First-principles data

| Crystal | Space group | Case | Theory | Remark | Result | expt. |
|---|---|---|---|---|---|---|
| Mg2Hg2Te3I2 | I-4m2 | - | HSE06 | - | calculated energy band gap 1.55 eV | - |
| WTe5 | Cmcm | (041) surface | r2SCAN+rVV10 | - | work function Φ 4.39 eV | - |
| Li3Ta2NbIr3Ga3 | P3m1 | - | r2SCAN | - | formation energy per atom -0.66 eV per atom | - |
| BeGa2GeN4 | I-4 | - | HSE06 | - | calculated energy band gap 3.91 eV | - |
| Zr6TiN6H2 | R3m | - | r2SCAN | - | bulk modulus K 233 GPa | - |
| NH4Ga4F12 | P3m1 | wavelength: 633, thickness: 10 | r2SCAN, for the best-conducting or the mean polarisation | - | first plasmon energy Ep (best-conducting or mean polarisation) 2.00 eV | - |
| K4TeO5 | P-1 | - | r2SCAN | or more | hole effective mass in the heaviest direction 50 m0 | - |
| Ca5Sm2Rh | P21/m | (102) surface plane | PBEsol | - | surface formation energy 0.54 J/m² | - |
| Sm2B4O9 | P-1 | (100) surface plane | r2SCAN | - | surface formation energy 0.93 J/m² | - |
| orthorhombic-II zirconia | - | - | HSE06 | - | calculated smallest direct gap 4.44 eV | ZrO2 (monoclinic, P21/c): smallest direct gap 5.3 eV (electron energy loss spectroscopy) |
| Na3In2Hf4N8F | P-3m1 | (0001) surface | r2SCAN | may be polar | surface formation energy 2.09 J/m² | - |
| SrAgTeF | P4/nmm | - | r2SCAN | - | average volume per atom 22.8 A^3/atom | - |
| Ge3AsTe3 | R3m | - | rev-vdW-DF2 | - | formation energy per atom -0.07 eV per atom | - |
| Y5Ru2Bi | I4/mcm | - | r2SCAN+rVV10 | - | bulk modulus K 64 GPa | - |
| KLa2Mn2O7 | I4/mmm | - | r2SCAN | - | visible light transmittance of a film 10 nm thick 68 %; plasmonic figure of merit −ε′/ε″ at 633 nm 0.00; reflectivity at 633 nm 23 %; polarization-dependent reflectance difference (633 nm) 7 points; mean interband contribution to Im ε between 800 and 2500 nm 2.8; mean absorption cross section per unit volume of a small sphere in water at wavelengths from 700 to 1350 nm 3.1 μm² per μm³ | - |
| ZnGa4N5 | I-4 | start: PBEsol | G0W0 from PBEsol | - | Fermi-level renormalisation factor Z from one-shot GW on PBEsol 0.6; G0W0 band narrowing at the Fermi level (PBEsol starting point) 0.00 %; PBEsol+G0W0 occupied QP bandwidth 6.87 eV | - |
| tin monosulfide (SnS) | P213 | - | r2SCAN+rVV10 | - | average volume per atom 26.5 A^3/atom | SnS (Pnma): volume 24.54 Å³/atom (diffraction) |
| ZnPdO2 | P42/mmc | - | r2SCAN | - | net magnetization 0.00 μ_B/atom | - |
| ZnBe3Se4 | Pmm2 | carriers: holes | PBEsol, with the gap widened to HSE06's | - | ε∞ (scissor-corrected to the HSE06 gap) 5.7; static dielectric constant ε0 with a scissor correction to the HSE06 gap 7.9 | - |
| Ba7Ru2O12 | P21212 | - | r2SCAN | - | mass density 6.08 g/cm³; energy relative to the most stable decomposition products 37 meV per atom; cohesive energy (E_coh) 5.30 eV per atom | - |
| CsNaY3(O2)F9 | Amm2 | (010) surface plane | r2SCAN+rVV10 | - | surface formation energy 0.76 J/m² | - |
| LiCrGe2O6 | R-3 | - | r2SCAN+U | - | calculated energy band gap 3.73 eV | - |
| ordered LiIn0.5Al0.5 | Pmma | - | r2SCAN | - | average volume per atom 17.8 A^3/atom | - |
| Na2H | Ibam | - | r2SCAN+rVV10 | - | calculated energy band gap 0.00 eV | - |
| LiSc2O3 | Immm | spin-orbit: if heavy | r2SCAN | - | 300 K resistivity of 8-nm-wide square nanowires from r2SCAN, corrected for spin-orbit interaction where applicable 28.9 uOhm cm | - |
| ZrTi2B4C | R-3m | - | r2SCAN | - | mass density 5.24 g/cm³; energy relative to the most stable decomposition products 46 meV per atom; cohesive energy (E_coh) 6.97 eV per atom; N(EF) 0.10 per eV per atom | - |
| cesium aluminate (CsAlO2) | Fd-3m | temperature: 300 | r2SCAN | - | r2SCAN Boltzmann-transport lattice thermal conductivity κl along the best-conducting direction at 300 K 4.94 W m-1 K-1; direction-averaged phonon thermal conductivity of the isotopically pure crystal at 300 K from the Boltzmann transport equation with r2SCAN 4.95 W m-1 K-1; 4-phonon to total scattering rate ratio for heat-carrying modes (phonon BTE, r2SCAN, 300 K) 26.7 %; Λ50 at 300 K (phonon BTE, r2SCAN) 3.2 nm; κph,a (300 K, r2SCAN BTE) 4.94 W m-1 K-1; lattice contribution to the thermal conductivity along b at 300 K (Boltzmann transport, r2SCAN meta-GGA) 4.94 W m-1 K-1 | - |
| TiOsIrAl | F-43m | - | r2SCAN | - | mass density 13.53 g/cm³; energy relative to the most stable decomposition products -50 meV per atom; cohesive energy (E_coh) 6.85 eV per atom | - |
| YAlS3 | Pnma | (101) surface plane | r2SCAN+rVV10 | - | surface formation energy 0.89 J/m² | - |
| ordered Ba0.5Sr0.5LaO2 | P4/mmm | - | r2SCAN | - | energy width ΔE of the transparent range above the lowest plasmon resonance 0.00 eV; width of the hyperbolic energy window 0.00 eV; chroma 39; L* 54; colour coordinate a* 33; CIE b* 20 | - |
| patronite vanadium tetrasulfide | C2/c | - | r2SCAN+rVV10 | - | average volume per atom 21.0 A^3/atom | volume 20.99 Å³/atom (diffraction) |
| CaNi2Si2 | I4/mmm | - | r2SCAN | - | r2SCAN resistivity of a square wire of width 8 nm at 300 K 22.1 uOhm cm | - |